[MACE-MPA-0 (machine-learned potential)] Sr2CoCu (R3m): elastic stiffness constant C44 = 6.72 GPa, isotropic Poisson ratio (VRH) = 0.275, polycrystalline longitudinal elastic wave velocity vl = 3.116 km/s, shear sound speed (polycrystalline) = 1.735 km/s, elastic-constant Debye temperature TD = 184.3 K
[r²SCAN] tetragonal TaTi2C3 (P4/nmm): V/N = 11 Å³/atom
[r²SCAN] orthorhombic PtRh2Cu (Cmmm): lowest optical-branch frequency at the BZ center (negative for an imaginary mode) = 91.94 cm-1
[PET-OMAD-S (machine-learned potential)] rhombohedral ordered Sn0.125Si0.375Ge0.5 (R3m): V/N = 23 Å³/atom
[r²SCAN] Y2IrIn (P4/mmm) (remark: doubtful): average electron speed at the Fermi level = 3.825 10⁵ m/s
[LDA (VWN)] fct CoPt: density of electronic states g(E) within roughly 0.4 eV on either side of the Fermi level = 1.257 states/eV per atom, spin polarisation of the electronic states near the Fermi level = -52.69 %, largest atomic spin magnetic moment = 1.845 μB [experiment: ordered moment 1.7 μB (for Co, on a powder)]
[r²SCAN] Ca4Sn2SeO7 (Pm): formation energy = -2.5 eV/atom
[PBEsol] tetragonal ordered MgS0.5Te0.5 (I-42d): formation energy = -1.1 eV/atom
[PBEsol] monoclinic BaAg2TiF8 (P2/m), biaxial ε∥ = +0.75%, (100) plane (remark: without LO-TO splitting): top zone-centre optical mode = 576 cm-1
[MACE-MPA-0 (machine-learned potential)] NiAs-type NbS (P6_3/mmc), biaxial ε∥ = +3%, (10-10) plane: strain energy per atom = 26.37 meV/atom, mean in-plane normal stress in the tension-positive convention = 8.873 GPa
[r²SCAN] trigonal TiSi4C5 (P3m1): V/N = 11 Å³/atom
[vdW-DF-C09] rhombohedral Hf3Mg2 (R-3m): V/N = 21 Å³/atom
[rev-vdW-DF2] InGeTe2 (R-3m), -1.5% biaxial strain in the (0001) plane (remark: doubtful): strain energy per atom = 2.457 meV/atom
[HSE06] tetragonal RbMgTlF4 (I4mm): theoretical band-gap energy = 5.4 eV
[PBEsol] marcasite-type NiAs2: bulk modulus K = 130 GPa
[r²SCAN] rhombohedral MgSnF6 (R-3): density = 4.699 g/cm³, mean NN distance = 2.026 angstrom, lattice parameter along the a axis = 6.677 angstrom, unit-cell edge length c = 7.057 angstrom, average distance from the Mg site to its 12 nearest neighbors = 2.573 angstrom
[r²SCAN] cubic MgYPdCu (F-43m): electron-phonon coupling strength λ = 0.804, electron MFP at 300 K = 4.241 nm
[PET-MAD-S 1.6 (machine-learned potential)] tetragonal AgGa2AsTe2 (I-4m2): bulk modulus K = 50 GPa
[rSCAN] hexagonal BaPtCu (P-6m2), keeping the BaPtZn lattice: theoretical band-gap energy = 0.0 eV
[optB88-vdW] monoclinic NbO2F (Cc): highest Γ-point phonon frequency of the simulation cell = 940.6 cm-1
[HSE06] rhombohedral CsScSeTe (R3m): theoretical band-gap energy = 1.8 eV
[HISS] tetragonal LaNiPdAs2 (I-4m2): V/N = 18 Å³/atom
[HSE12] orthorhombic In2Al2N3As (Cmm2), P = 4.5 GPa: V/N = 15 Å³/atom
[r²SCAN+D3(BJ)] cubic CdF2 (remark: without LO-TO splitting): top zone-centre optical mode = 318 cm-1 [experiment: highest zone-centre phonon 315 cm⁻¹ (300 K, Raman scattering)]